| formula | symmetry | system | experiment | method | remark | result |
|---|---|---|---|---|---|---|
| HgAg₃ | Pm-3m | - | HgAg3 (luanheite): density = 12.57 g/cm³ (from X-ray cell) | DFT-PBEsol | - | cell length a 4.129 Å; density 12.36 g/cm3; mean nearest-neighbour distance 2.920 Å |
| beta-lead(II) oxide | Pbcm | +6.75% [001]/[100] shear strain | unstrained PbO (massicot, Pbcm): band gap = 2.8 eV | rVV10 | - | calculated VBM–CBM gap 1.85 eV |
| iron platinum | R-3m | - | FePt (L1_0, P4/mmm): saturation moment per atom = 1.7 μB (approximate value, magnetometry) | revTPSS | - | magnetization M 1.65 μ_B/atom |
| NbTaSc₂O₈ | P2 | - | - | DFT-PBE | doubtful | hole eff. mass (directional harmonic avg.) 2.635 m0 |
| IrCoGeSi | P21 | +1% uniaxial strain along [001] | - | DFT-r2SCAN | - | d_max from Si to its first coordination shell 3.102 Å; average transverse strain -0.366 % |
| TiSi3O8 | Cmmm | -2.4% biaxial strain in the (100) plane | - | rigid-ion Morse (force field) | - | strain energy 18.89 meV atom⁻¹; direction-averaged in-plane stress σip (positive for tension) -14.78 GPa |
| Ni₇Co₂Fe₂Mn | P-4m2 | - | - | MEAM (force field) | - | lowest zone-center optical phonon frequency (negative if imaginary) 101.2 1/cm |
| AgKSiF₆ | F-43m | - | - | PET-MAD-S 1.6 (machine-learned potential) | - | lowest zone-center optical phonon frequency (negative if imaginary) -50.84 1/cm |
| Sn₂GeSi | Pm | uniaxial strain ε = -3% along [001] | - | MACE-MPA-0 (machine-learned potential) | - | cell volume per atom 27.9 Å^3/atom |
| Ti₃ZrO₈ | Cm | (100) in-plane biaxial strain of -3%, no out-of-plane cell relaxation | - | revPBE | doubtful | hole eff. mass (directional harmonic avg.) 2.453 m0 |
| MoWSe₄ | P-6m2 | (0001) in-plane biaxial strain of +3.6%, no out-of-plane cell relaxation | Mo0.5W0.5Se2 (monolayer, P63/mmc): optical gap = 1.57 eV (monolayer, 300 K, photoluminescence) | GW (G0W0@PBE) | - | calculated VBM–CBM gap 1.00 eV |
| CuNdO2 | I41/amd | - | - | DFT-HSE06 | - | magnetization M 0.75 μ_B/atom |